Within DFT-PBEsol, CsCl-type RuZr (under an applied pressure of 8 GPa) is found to have an atomic volume of 16.3 A^3/atom. In the lab, RuZr (Pm-3m) at ambient pressure shows a volume of 17.16 Å³/atom (diffraction). Within rVV10, AlGa3N4 (R-3m, rhombohedral) (under biaxial strain of +0.75% in the (0001) plane) is found to have a calculated E_gap of 0.87 eV. In experiments on Al0.25Ga0.75N (alloy), the optical gap is 4.2 eV (film, nanostructure, 10 K, approximate absorption edge, waveguide layer in GaN quantum dot heterostructure, photoluminescence excitation). TaSi3C2Ge2 (Pm, monoclinic) was studied in SevenNet-l3i5 (machine-learned potential), where its bulk modulus B equals 123 GPa. spinel Cr2CdO4 (Fd-3m, cubic) was studied in DFT (LDA), where its max. atomic spin moment ms equals 3.038 Bohr magnetons. Within DFT-r2SCAN, HgSnAsBi (R3m, rhombohedral) (under an applied pressure of 4 GPa) is found to have a DOS within ~0.2 eV of EF of 0.393 states/eV per atom. Within MACE-MPA-0 (machine-learned potential), 211 MAX phase AlTi2C is found to have a ΔHf of -0.74 eV/atom. Within DFT-PBE, Sn2Cu3Ni3 (Pmm2, orthorhombic) (+1% [001] uniaxial strain, lateral dimensions fixed) is found to have a DOS within ~0.2 eV of EF of 0.532 states/eV per atom. Within DFT-PBEsol, EuLaP2O8 (I-4m2, tetragonal) ((110) plane strained biaxially by +2%, remaining dimensions unchanged) is found to have a net spin moment of 0.50 μB per atom.